crystal; symmetry; system; experiment; functional; remark; result
Ga3Al4P2As5; I-4m2; -; -; LDA; -; "theoretical widest gap near the Fermi level 1.163 eV; theoretical gap between filled and empty levels 1.163 eV"
Al3N2P; Cm; -; -; HSE06; -; "theoretical widest gap near the Fermi level 0.965 eV; theoretical gap between filled and empty levels 0.965 eV"
SiC2N4; Pn-3m; -; -; mBJ; -; "theoretical widest gap near the Fermi level 5.893 eV; theoretical gap between filled and empty levels 5.893 eV"
MgScGaS4; Imma; tellurium at the sulfur position (TeS) (next to 1 Ga, 1 Mg and 2 Sc), 1 out of 16; -; HSE06; -; "theoretical widest gap near the Fermi level 0.838 eV; theoretical gap between filled and empty levels 0.838 eV"
ordered In0.4Ga0.6P0.8As0.2; Cm; -; -; r2SCAN+rVV10+SOC; -; "theoretical widest gap near the Fermi level 1.213 eV; theoretical gap between filled and empty levels 1.213 eV"
HfGeO4; C2/c; indium at the hafnium position (InHf), 1 out of 4; -; mBJ; -; "theoretical widest gap near the Fermi level 5.345 eV; theoretical gap between filled and empty levels 0.000 eV"
YScIn2N4; C2/m; Hf substituting for Sc, 1 in 4; -; GGA-PBEsol; -; "theoretical widest gap near the Fermi level 0.959 eV; theoretical gap between filled and empty levels 0.000 eV"
SiO2; P1; neutral O vacancy (site 7 of 8), 24-atom cell; undoped SiO2 (quartz, P3121): band gap = 9.0 eV (approximate); r²SCAN; -; "theoretical widest gap near the Fermi level 5.560 eV; theoretical gap between filled and empty levels 5.560 eV"
PbSnO3; C2/c; nitrogen at the oxygen position (NO) (site 1 of 3), 1 out of 24; undoped PbSnO3 (Fd-3m): band gap = 2.8 eV (powder, UV-vis diffuse reflectance); DD-RSH-CAM; doubtful; theoretical widest gap near the Fermi level 2.384 eV
ordered CaSn0.5Ge0.5Se2; P2/m; lithium at the germanium position (LiGe), 1 out of 4; -; HSE06; -; "theoretical widest gap near the Fermi level 1.686 eV; theoretical gap between filled and empty levels 0.000 eV"
AlBN2; P3m1; -; -; PBEsol+D3(BJ); -; "theoretical widest gap near the Fermi level 4.133 eV; theoretical gap between filled and empty levels 4.133 eV"
ordered In0.25Ga0.5Al0.25Se; P3m1; neutral gallium-on-indium antisite defect (GaIn) (next to 1 Ga and 3 Se), 48-atom simulation cell; -; HSE06+D3(BJ); -; "theoretical widest gap near the Fermi level 1.528 eV; theoretical gap between filled and empty levels 1.528 eV"
ordered Sn0.4Ge0.6Se0.2Te0.8; Cm; neutral vacant germanium site (VGe) (site 3 of 3), 30-atom simulation cell; -; LDA; -; "theoretical widest gap near the Fermi level 0.399 eV; theoretical gap between filled and empty levels 0.000 eV"
trigonal silver fulminate (AgNCO); -; mercury at the silver position (HgAg), 1 out of 6; -; LDA; -; "theoretical widest gap near the Fermi level 1.924 eV; theoretical gap between filled and empty levels 0.000 eV"
double perovskite Ba2InTaO6; -; scandium at the barium position (ScBa), 1 out of 8; -; HSE06; doubtful; "theoretical widest gap near the Fermi level 4.099 eV; theoretical gap between filled and empty levels 1.358 eV; net spin moment of the cell 1 μB; largest spin moment on one atom 0.506 μB"
defect chalcopyrite ZnAl2Te4; -; iron at the zinc position (FeZn), 1 out of 5; -; r²SCAN; -; "theoretical widest gap near the Fermi level 0.857 eV; theoretical gap between filled and empty levels 0.857 eV"